Simulation summary

* CrRbS₂ (space group R3m, rhombohedral): PBEsol0 total magnetic moment per atom 0.8 Bohr magnetons per atom
* L12 CrNi3 (space group Pm-3m): WC total magnetic moment per atom 0.6 Bohr magnetons per atom
* Ir₂Fe (space group P-3m1, trigonal): LDA total magnetic moment per atom 0.7 Bohr magnetons per atom
* Ir₃Mn (space group Pm-3m, cubic): r2SCAN+SOC total magnetic moment per atom 0.6 Bohr magnetons per atom
* Mn2FePt9 (space group P-3m1): optB88-vdW total magnetic moment per atom 1.1 Bohr magnetons per atom
* AgTi (space group Pmma, orthorhombic): PBEsol total magnetic moment per atom 0.2 Bohr magnetons per atom
* InCoMn₂ (space group F-43m, cubic), (111) biaxial strain, ε = -0.5%: r2SCAN+rVV10 (remark: not the ground state) total magnetic moment per atom 2.1 Bohr magnetons per atom [lab value: unstrained InCoMn2 (F-43m): saturation moment per atom 0.475 μB (polycrystal, 5 K, SQUID)]
* FeW₃ (space group Fm-3m, cubic): r2SCAN (remark: not the ground state) total magnetic moment per atom 0.5 Bohr magnetons per atom
* D019 Co₃W (space group P6₃/mmc, hexagonal), (0001) biaxial strain, ε = -3%: PBEsol+SOC total magnetic moment per atom 0.2 Bohr magnetons per atom
* SnNi₈ (space group I4/mmm, tetragonal), (001) biaxial strain, ε = -1.5%: PBEsol total magnetic moment per atom 0.2 Bohr magnetons per atom
* L12 TiCo3 (space group Pm-3m), +2.4% biaxial strain in the (110) plane: r2SCAN (remark: doubtful) total magnetic moment per atom 0.7 Bohr magnetons per atom
* Mn3FeAl4 (space group P4/mmm), +1.5% biaxial strain in the (110) plane: PBEsol total magnetic moment per atom 0.8 Bohr magnetons per atom
* Co₂LaGeP (space group I4mm, tetragonal): PBEsol total magnetic moment per atom 0.2 Bohr magnetons per atom
* FeReB₂ (space group Amm2, orthorhombic), lattice fixed to that of MnFeB₂: optB88-vdW total magnetic moment per atom 0.3 Bohr magnetons per atom
* Sc₄Gd (space group I4/mmm, tetragonal): MVS (remark: not the ground state) total magnetic moment per atom 1.5 Bohr magnetons per atom
* Rb2MnI5Br (space group I4mm): HSE03 total magnetic moment per atom 0.3 Bohr magnetons per atom
* Mn₆SiGe₂ (space group P-62m, hexagonal): PBEsol+SOC total magnetic moment per atom 1.8 Bohr magnetons per atom
* Mn2FeSn (space group F-43m): LDA total magnetic moment per atom 2.0 Bohr magnetons per atom [lab value: Mn2FeSn (alloy, P63/mmc): saturation moment per atom 1.045 μB (5 K, neutron powder diffraction)]
* MoTeS4 (space group P2/m), +3% biaxial strain in the (100) plane, other dimensions held: r2SCAN+rVV10 total magnetic moment per atom 0.3 Bohr magnetons per atom
* Au₇V (space group Fm-3m, cubic), lattice fixed to that of VRh₇: HISS total magnetic moment per atom 0.4 Bohr magnetons per atom
* GaNi₂Mn (space group P4/mmm, tetragonal), lattice fixed to that of MnIr₂Ga: r2SCAN+rVV10 total magnetic moment per atom 1.3 Bohr magnetons per atom [lab value: unstrained GaNi2Mn (Fm-3m): saturation moment per atom 1 μB (bulk samples)]
* Co₂MnY₂ (space group Immm, orthorhombic): HISS (remark: doubtful: it relaxed to a cell whose proportions differ from the given one's by over 8%) total magnetic moment per atom 1.4 Bohr magnetons per atom
* MnSrGe (space group P4/nmm, tetragonal), -2% [001] uniaxial strain: WC total magnetic moment per atom 0.7 Bohr magnetons per atom
* 1T-Gd₂CCl₂ (space group P-3m1, trigonal): LDA+U total magnetic moment per atom 2.8 Bohr magnetons per atom
* Pt₉NiMn₂ (space group P-3m1, trigonal), (0001)-plane biaxial strain: +2.4%, cell clamped out of plane: WC total magnetic moment per atom 0.8 Bohr magnetons per atom
* Ti3AuN (space group Pm-3m), +1% biaxial strain in the (001) plane: HSE06 total magnetic moment per atom 0.2 Bohr magnetons per atom
* AgTiF₆ (space group P-1, triclinic), (001)-plane biaxial strain: +1.5%, cell clamped out of plane: HISS total magnetic moment per atom 0.1 Bohr magnetons per atom
* VBa₂SbO₆ (space group Fm-3m, cubic): PBEsol total magnetic moment per atom 0.2 Bohr magnetons per atom
* double perovskite ErBa₂SbO₆: r2SCAN total magnetic moment per atom 0.3 Bohr magnetons per atom
* M'-TaGdO₄, (001) biaxial strain, ε = -1%: r2SCAN total magnetic moment per atom 1.2 Bohr magnetons per atom [lab value: unstrained TaGdO4 (C2/c): saturation moment per atom 1.147 μB (powder, saturating magnetisation at 2 K and 9 T)]
* TiNb2Mn3 (space group P4/mmm): PBEsol total magnetic moment per atom 0.0 Bohr magnetons per atom
* MnCaF₆ (space group R-3, rhombohedral), -4.5% [0001] uniaxial strain, lateral dimensions fixed: HSE06 total magnetic moment per atom 0.4 Bohr magnetons per atom